Computed values

When a (11-20) slab of NiAs-type zirconium monotelluride (3.7 Å slab) is calculated with DFT-PBE, the work function is 3.8 eV.

We ran DFT (LDA) on a (100) slab of cobalt nickel silicide (Co2NiSi6) (I4/mmm) (5.6 Å slab) and found that its work function is 5.0 eV.

We ran DFT (LDA) on the (110) surface of NiH (Fm-3m) (11.7 Å film) and found that its work function is 4.8 eV.

We ran DFT-PBEsol on a (010) slab of TaAsP (C2/m) (5.0 Å slab) and found that its work function is 4.6 eV.

When a (10-11) slab of GST-124 (R-3m) (7.3 Å slab) is calculated with WC, the work function is 4.8 eV.

When a (110) slab of L10 CuNi (8.7 Å slab) is calculated with DFT-r2SCAN, the work function is 4.9 eV.

When a (001) slab of intermetallic Co3Cu2 (Immm) (12.1 Å slab) is calculated with DFT (LDA), the work function is 4.6 eV.

When a thin (001)-oriented layer of intermetallic TiAl4 (approximately 10 Å thick, {310} in cubic notation, with gallium replacing the outermost aluminum) is calculated with DFT-PBE, the work function is 4.0 eV.

We ran DFT-PBEsol on a (100) slab of vanadium(II) sulfide (Pnma) (8.8 Å slab) and found that its work function is 4.9 eV.

When the (110) surface of IrCu (P4/mmm) (3.8 Å film) is calculated with DFT-r2SCAN, the work function is 5.2 eV.

When a (111) slab of intermetallic PdMg3 (Pm-3m) (9.6 Å slab) is calculated with DFT-PBEsol, the work function is 4.1 eV.

When Bi (rhombohedral, R-3m) is measured, the work function is 4.34 eV. We ran DFT-PBE on a (10-11) slab of rhombohedral elemental bismuth (R-3m) (18.9 Å slab) and found that its work function is 4.3 eV.

When a (110) slab of silver cadmium antimonide (AgCdSb) (F-43m) (4.6 Å slab) is calculated with DFT-PBE, the work function is 4.0 eV.

When the (110) surface of Mo (Im-3m) is measured, the work function is 4.95 eV ((110) face). We ran optB88-vdW on a (110) slab of molybdenum (15.4 Å slab) and found that its work function is 4.8 eV.

When the point defect V_Sb× (site 2 of 3) in a sheet of BiSb3Te6 (supercell of 20 atoms) is calculated with DFT-HSE06 (remark: doubtful), the work function is 5.4 eV.

When the (110) surface of Na3Bi (Fm-3m) (8.1 Å film) is calculated with DFT-r2SCAN (remark: doubtful), the work function is 3.6 eV.

We ran DFT-r2SCAN on a (001) slab of tantalum molybdenum oxide (TaMoO4) (P2_1/c) (7.4 Å slab) and found that its work function is 5.0 eV.

Measurements on NiSi2 (Fm-3m) find a work function of 5.03 eV. We ran DFT-r2SCAN on a (111) slab of CaF2-type nickel disilicide (15.7 Å slab) and found that its work function is 4.7 eV.

When a (10-10) slab of C14 zirconium dialuminide (9.1 Å slab) is calculated with DFT-PBEsol, the work function is 3.9 eV.

We ran DFT-r2SCAN on a (11-20) slab of zirconium sulfocarbide MAX phase (P6_3/mmc) (8.5 Å slab) and found that its work function is 3.1 eV.

When a (100) slab of intermetallic CoAl6 (C2/m) (8.6 Å slab) is calculated with DFT-PBE, the work function is 4.1 eV.

We ran r²SCAN+rVV10 on a sheet of In2GaSeS3 (P3m1) (1 layer) (remark: doubtful) and found that its work function is 4.3 eV.

We ran DFT-PBE on a (001) slab of titanium tantalum silicide (TiTaSi4) (P2/c) (8.3 Å slab) and found that its work function is 4.3 eV.

We ran DFT-PBE on a (100) slab of nickel lead phosphide (NiPb3P4) (I-42m) (5.9 Å slab) and found that its work function is 4.2 eV.

We ran DFT-r2SCAN on the (11-20) surface of NbCrAlC (P-6m2) (7.4 Å film) (remark: doubtful) and found that its work function is 3.8 eV.

In experiments on BaFe2As2 (122-type iron arsenide, I4/mmm), the work function is 1.8 eV ((001) face, photoemission spectroscopy). We ran PW91 on a (101) slab of tetragonal Ba-122 (I4/mmm) (11.4 Å slab) (remark: doubtful) and found that its work function is 4.1 eV.

We ran DFT (LDA) on a (100) slab of cobalt nickel boride (CoNiB2) (Pmn2_1) (5.9 Å slab) and found that its work function is 5.5 eV.

When a (100) slab of orthorhombic nickel monogermanide (8.1 Å slab) is calculated with DFT-PBEsol, the work function is 4.7 eV.

We ran DFT-PBE on a (110) slab of intermetallic W2Mo5 (C2/m) (13.0 Å slab) and found that its work function is 4.4 eV.

We ran DFT-PBEsol on the (10-10) surface of MnPdGe (P-62m) (4.1 Å film) and found that its work function is 4.5 eV.

When a thin (110)-oriented layer of cobalt disilicide (~10 Å thick, outermost Co replaced by Ni) is calculated with DFT-PBEsol, the work function is 4.8 eV.

We ran DFT-PBEsol on a (110) film of MgCd (about 8 Å thick, with Pb for the outermost Cd) and found that its work function is 3.9 eV.